GGA-PBE gives Bi substituting for Ge in Ge2SiN4 (space group I-42d) (1 in 8) a cell spin magnetic moment of 0.925 μ_B and a largest atomic spin magnetic moment of 0.136 μ_B.

HSE06@PBE predicts that a 2D form of PbBr2 (lead dibromide) (space group P6_3mc, no. 186) (4-layer) has a calculated electronic band gap of 3.39 eV. In experiments on bulk PbBr2 (Pnma), the optical gap is 3.97 eV (8 K, polarized reflectance).

r2SCAN0 gives Al5GeH18 (space group C2) (far pair) a calculated largest spacing between adjacent energy levels near the Fermi level of 2.740 eV and a calculated energy gap between occupied and unoccupied states of 2.740 eV.

SevenNet-0 (machine-learned potential) gives N2 Nb1 Ti1 (space group P-6m2, no. 187) a stiffness matrix element C44 of 112.0 GPa, an isotropic Poisson ratio (VRH) of 0.307, a longitudinal wave speed cL in a polycrystal of 8.727 km s⁻¹, a shear sound speed (polycrystalline) of 4.605 km s⁻¹ and a Debye temperature derived from elastic moduli of 700.2 K.

GFN1-xTB (tight binding) predicts that C1 Ge1 Si2 (space group P-4m2, no. 115) (remark: doubtful: the cell and its end members may not have kept one structure) has an enthalpy of mixing ΔH_mix from the F-43m end members SiGe and SiC of 196.1 meV/atom.

DFT-LDA gives a 2D form of Cl6 Cr1 Ti1 (space group C2, no. 5) (2-layer) a largest atomic spin magnetic moment of 2.855 μ_B.

GGA-PBEsol predicts that a (010)-oriented surface of Mo3 V1 (space group Cmmm, no. 65) (6.6 Å thick film) has a mean nearest-neighbour distance of 2.610 Å, a slab thickness between the outermost nuclei of 4.324 Å and a shortest interatomic contact of 2.598 Å.

GGA-PBEsol gives Co1 Cu1 Ni1 Pd1 (space group Pmm2, no. 25) a near-Fermi-level density of states (DOS, window half-width ≈ 0.4 eV) of 1.085 states/eV per atom, a spin polarization near the Fermi level of -57.84 % and a largest atomic spin magnetic moment of 1.878 μ_B.

r2SCAN+rVV10 gives a sheet of NbSe2 (space group P63/mmc) (2 layers) an energy of cleavage of 0.39 J/m^2.

SevenNet-0 (machine-learned potential) predicts that Re1 Si1 Ti1 (space group P-62m, no. 189) has an atomic volume of 14.5 Å³/atom.

PET-OMat-S (machine-learned potential) gives the (010) surface of CrF2 (space group P21/c) (11.6 Å film) a surface energy σ of 0.74 J/m^2.

r²SCAN predicts that Ge-site Sb (SbGe) in ordered Si0.875Ge0.125 (space group R3, no. 146) (1 in every 4 substituted) has a near-Fermi-level density of states (DOS, window half-width ≈ 0.4 eV) of 0.152 states/eV per atom.

HSE06@PBE predicts that a (001)-oriented surface of Ag2CO3 (disilver carbonate) (space group P2_1/m, no. 11) (15.0 Å thick film) has a calculated electronic band gap of 2.13 eV. Measurements on bulk Ag2CO3 (monoclinic, P21/m) find a band gap of 2.5 eV.

CHGNet 0.3.0 (machine-learned potential) predicts that zinc-blende gallium mononitride (space group F-43m, no. 216) has an atomic volume of 11.7 Å³/atom. Measurements on GaN (P63mc) find a volume of 11.52 Å³/atom (diffraction).

PBE+D3(BJ) gives ordered PtSe1.25Te0.75 (space group P3m1, no. 156) a near-Fermi-level density of states (DOS, window half-width ≈ 0.4 eV) of 0.330 states/eV per atom.

GGA-PBEsol predicts that a slab cut parallel to the (0001) plane of Hf1 Sn2 (thickness of about 13 Å, with substitution of the outermost Sn by Pb) has an electron work function of 4.01 eV.

HSE06@PBE gives a 2D form of Mg1 O2 Pb1 (space group P4mm, no. 99) (2-layer) a calculated electronic band gap of 3.36 eV.

PW91 gives a slab cut parallel to the (110) plane of Al (aluminium) (~7 Å thick) a calculated electronic band gap of 0.00 eV.

GGA-PBEsol gives Co2GeSi (space group P21) a cell parameter a of 4.481 Å, a cell length b of 4.474 Å and a unit cell dimension c of 8.958 Å.

GGA-PBE gives rock-salt yttrium(III) phosphide (space group Fm-3m, no. 225) an atomic volume of 22.8 Å³/atom. Experiment gives it a volume of 22.57 Å³/atom (diffraction).

r²SCAN gives a (11-20)-oriented surface of C2 Si1 Ti1 (space group P3m1, no. 156) (6.5 Å thick film) an electron affinity (EA) of 3.32 eV.

r²SCAN predicts that Sn-site Pb (PbSn) in ordered Si0.5Sn0.5 (space group P-6m2, no. 187) (with 25% lead) has a cell parameter a of 4.263 Å, a unit cell dimension c of 7.040 Å, an average of the 4 shortest interatomic distances from the doping site of 2.708 Å and a lattice volume change on a per-atom basis of 2.139 %.

GGA-PBE predicts that a (010)-oriented surface of In1 Sb3 Se2 Te4 (space group Cm, no. 8) (8.4 Å thick film) has an electron affinity (EA) of 4.13 eV.

r2SCAN+D3(BJ) gives Se-site P (PSe) (next to 3 Nb) in Nb1 S2 Se2 W1 (space group P3m1, no. 156) (1 in every 8 substituted) a near-Fermi-level density of states (DOS, window half-width ≈ 0.4 eV) of 0.360 states/eV per atom.